Calculated properties

Formula & Space group & Case & measured & Functional & Volume [Å³/atom] \\
\hline
L12 Cu$_3$Pt & - & - & - & WC & 13 \\
Hg4SSeTe2 & Cm & - & - & GGA-PBEsol & 31 \\
TiVO4 & I-4m2 & -2% biaxial strain in the (110) plane & - & GGA-PBE & 11 \\
indium antimonide-IV & Cmcm & - & InSb (F-43m): volume = 33.85 Å³/atom (diffraction) & PET-MAD-S 1.6 (machine-learned potential) & 28 \\